{"formula": "La6SnTe5", "sg": "C2/m", "xc": "r2SCAN+rVV10", "atomic volume [Å³/atom]": 34.1}
{"formula": "orthorhombic ErMn₂O₅", "sg": "Pbam", "xc": "r2SCAN+U", "atomic volume [Å³/atom]": 10.8, "measured": "volume = 10.78 Å³/atom (diffraction)"}
{"formula": "tetragonal YNi₂In₂", "sg": "P4/nmm", "xc": "DFT (r2SCAN)", "atomic volume [Å³/atom]": 19.3}
{"formula": "orthorhombic Mn₂IrO₆", "sg": "Pnnm", "xc": "r2SCAN+U", "atomic volume [Å³/atom]": 10.2}
{"formula": "monoclinic BaMg₃Al₂", "sg": "C2/m", "xc": "DFT (r2SCAN)", "atomic volume [Å³/atom]": 27.1}
{"formula": "BaMgRuP", "sg": "P4/nmm", "xc": "r2SCAN+rVV10", "atomic volume [Å³/atom]": 26.0}
{"formula": "tetragonal MnGaMoO₆", "sg": "P4₂nm", "xc": "r2SCAN+U", "atomic volume [Å³/atom]": 10.1}
{"formula": "trigonal CsRuIO₆", "sg": "P312", "xc": "DFT (r2SCAN)", "atomic volume [Å³/atom]": 17.8}